When monoclinic Li5ScO4 (P2/m, No. 10) is calculated with r2SCAN + spin-orbit coupling, the VB spin splitting is 0.00 meV, the coefficient α of the SOC-induced valence-band spin splitting is 0.00 eV Å, the conduction-band spin splitting is 0.00 meV and the spin-splitting coefficient α_CB is 0.00 eV Å.
When CoIn2TeO8 (Cmmm) is calculated with HSE06 hybrid DFT, the calculated smallest direct gap is 0.52 eV.
When ErTl (Pm-3m) is measured, the volume is 25.41 Å³/atom (diffraction). When cubic ErTl (Pm-3m, No. 221) is calculated with r2SCAN meta-GGA, the V/N is 26.1 Å3/atom.
We ran r2SCAN meta-GGA on orthorhombic Rh2ZrGe (Cmcm, No. 63) and found that its interband ε_2 at 0.5 eV is 30, its interband ε_2 at 0.75 eV is 26, its interband ε_2 at 1 eV is 24, its interband ε_2 at 1.25 eV is 25, its interband ε_2 at 1.5 eV is 24 and its interband ε_2 at 2 eV is 19.
When Mg4Zn3Sb2O12 (C2/c) is calculated with r2SCAN meta-GGA, the V_zz at the Sb nucleus is -6.90 ×10²¹ V/m², the η_Q(Sb) is 0.32, the magnitude of e²qQ/h at the Sb site is 90.6 MHz and the highest ν_NQR(Sb) is 26.7 MHz.
We ran r2SCAN+rVV10 on triclinic C19H10AuClF4NPS (P-1, No. 2) and found that its n(N 2p) per atom summed over filled states is 3.5, its mean energy of the filled nitrogen 2p states measured from the valence band edge is -3.83 eV, its n(H 1s) per atom summed over filled states is 0.7, its mean energy of the filled hydrogen 1s states measured from the valence band edge is -5.25 eV, its n(Au 5d) per atom summed over filled states is 9.6 and its mean energy of the filled gold 5d states measured from the valence band edge is -2.07 eV.
We ran r2SCAN meta-GGA on HfZrCSe (P63mc) and found that its average Bader volume of Hf is 12.7 Å³, its average Bader volume of Zr is 13.2 Å³, its average Bader volume of C is 15.1 Å³ and its average Bader volume of Se is 23.8 Å³.
We ran r2SCAN meta-GGA on rhombohedral Ta2Mn3Os (R-3m, No. 166) and found that its n(Ta 5d) per atom summed over filled states is 4.1, its occupied Ta 5d band center relative to the Fermi level is -2.44 eV, its n(Mn 3d) per atom summed over filled states is 5.8, its occupied Mn 3d band center relative to the Fermi level is -2.37 eV, its n(Os 5d) per atom summed over filled states is 7.0 and its occupied Os 5d band center relative to the Fermi level is -3.64 eV.
When monoclinic Sc5Se8 (C2/m, No. 12) is calculated with r2SCAN+rVV10, the avg. Bader charge (Sc) is 1.78 e and the avg. Bader charge (Se) is -1.11 e.
When rhombohedral SrRh2IrGa4 (R-3m, No. 166) is calculated with r2SCAN meta-GGA, the shear modulus is 55.1 GPa, the Young modulus is 140 GPa, the Poisson's ratio is 0.27, the crystal density is 8.89 g/cm³, the hydrostatic bulk modulus is 94.5 GPa and the universal anisotropy index (5G_V/G_R + K_V/K_R − 6) is 0.89.
When monoclinic Fe3Cl8 (C2/m, No. 12) is calculated with r2SCAN+U+rVV10, the electron DOS effective mass is 18 m_0, the N_C (300 K) is 1.9e+21 cm^-3, the energy of the next same-spin conduction band above the lowest conduction band is 0.00 eV, the hole density-of-states effective mass is 19 m_0, the 300 K effective density of valence-band states N_V is 2e+21 cm^-3 and the energy separation to the next valence band of the same spin is 0.30 eV.
When tetragonal Sr2Pt3AgGe4 (P-4m2, No. 115) is calculated with r2SCAN meta-GGA, the bulk modulus is 102 GPa.
When orthorhombic boron thiophosphate (I222, No. 23) is calculated with r2SCAN+rVV10, the elastic stiffness C44 is 11.2 GPa, the elastic stiffness C55 is 7.2 GPa and the elastic stiffness C66 is 0.9 GPa.
When monoclinic C13H9NO2 (P21, No. 4) is calculated with r2SCAN+rVV10, the average Bader volume of C is 9.9 Å³, the average Bader volume of H is 5.8 Å³, the average Bader volume of O is 15.8 Å³ and the average Bader volume of N is 16.5 Å³.
We ran r2SCAN meta-GGA on tetragonal Y2Ir3PtSi4 (P-4m2, No. 115) and found that its DOS at E_F with SOC is 0.36 per eV per atom and its cohesive energy including spin-orbit coupling is 6.23 eV/atom.
We ran r2SCAN meta-GGA on tetragonal CuAl2Se4 (P-42m, No. 111) and found that its CIE L* is 40, its a* coordinate in CIELAB color space is 3, its CIELAB yellow-blue coordinate b* is -11 and its chroma (C*_ab) is 12.